formula; symmetry; system; theory; cell volume per atom [Å³/atom]; measured
In4TeSe2S; P3m1; -; PET-OMat-S+D3(BJ) (machine-learned potential); 29.8; -
anti-CdCl2-type Cs2O; R-3m; -; DFT-LDA; 30.6; volume 33.10 Å³/atom (diffraction)
Sn3Si5 (tin silicide); Cm; pressure: 8 GPa; DFT-LDA; 22.1; -
BiRuO3 (bismuth ruthenium oxide); R3c; (0001)-plane biaxial strain: -0.8%; DFT-LDA; 11.5; -
MoReTe4; P-6m2; -; rev-vdW-DF2; 25.5; -
Al3PAs2; P3m1; -; DFT (PBE); 22.6; -
AgInS2 (silver indium sulfide); P3m1; -; RPBE; 27.0; AgInS2 (R-3m): volume 19.76 Å³/atom (diffraction)
Pb2AlNbO6; P4/mmm; -; DFT (PBE); 12.6; -
Nd2Co19Si3 (neodymium cobalt silicide); C2/m; -; DFT (PBE); 12.4; -
WMoSi4 (tungsten molybdenum silicide); P4/mmm; -; DFT (PBE); 13.7; -
RuCo2Cu intermetallic; Cm; (100)-plane biaxial strain: -1.5%; DFT (PBE); 11.8; -
Zn2InVAs4 (zinc indium vanadium arsenide); I-4; -; DFT (PBE); 24.4; -
TiMn2 Laves phase; -; -; DFT (PBEsol); 12.2; volume 13.38 Å³/atom (diffraction)
MgSn5O6 (magnesium tin oxide); Cm; -; MACE-MPA-0+D3(BJ) (machine-learned potential); 17.9; -
L12 TaRh3; Pm-3m; -; WC; 14.3; volume 14.38 Å³/atom (diffraction)
FePdAgIn intermetallic; F-43m; pressure: 4 GPa; DFT (PBEsol); 15.5; -
Li2TaNbO6 (lithium tantalum niobium oxide); C2; uniaxial strain ε = +1% along [010]; MACE-MPA-0+D3(BJ) (machine-learned potential); 12.0; -
Li2AgPb; F-43m; -; PET-OMat-S (machine-learned potential); 19.2; volume 18.61 Å³/atom (diffraction)
FeNi2 intermetallic; I4/mmm; -; EAM (force field); 11.1; -
TiTaAl6 intermetallic; P4/mmm; -; EAM (force field); 16.8; -
WAs2 (tungsten arsenide); I4/mmm; -; MACE-MPA-0 (machine-learned potential); 17.8; -
Co3Pd2Si10; C2/m; -; MACE-MPA-0 (machine-learned potential); 14.2; -
In3PAs2; C222_1; -; GFN1-xTB (tight binding); 27.5; -
ZnBAlS4; I-4; -; DFT-LDA; 17.8; -
YGa5N6; Cm; -; GFN1-xTB (tight binding); 12.7; -
MoSSe; P-3m1; -; DFT-LDA; 18.1; -
cubic SrTiO3; Pm-3m; uniaxial strain ε = +1.2% along [111]; DFT (PBEsol); 11.9; unstrained SrTiO3 (Pm-3m): volume 11.91 Å³/atom (diffraction)
Ga5Al2SbAs6; R3m; pressure: 6 GPa; GFN1-xTB (tight binding); 22.1; -
ScCd2NbO6 (scandium cadmium niobium oxide); P4/mmm; -; DFT (PBEsol); 12.7; -
rock salt TiN; Fm-3m; (110)-plane biaxial strain: +1%; MEAM (force field); 9.7; unstrained TiN (Fm-3m): volume 9.49 Å³/atom (diffraction)
Li3Sb (lithium antimonide); Fm-3m; (111)-plane biaxial strain: +1.2%; DFT (PBE); 18.0; unstrained Li3Sb (Fm-3m): volume 17.64 Å³/atom (diffraction)
Cs2Ni3MnF12; R-3m; -; PBE+U; 15.8; -